How well do first-principles methods describe Rh2VSn (Fm-3m)?

Lattice constant a. Calculations give 6.239 Å with DFT-PBEsol. Measurements give 6.192 Å (diffraction).

Volume. Calculations give 15.68 Å³/atom with DFT-PBE, 15.42 Å³/atom with DFT-r2SCAN, 15.63 Å³/atom with PET-OMat-S (machine-learned potential) and 15.18 Å³/atom with DFT-PBEsol. In the lab it is 14.84 Å³/atom (diffraction).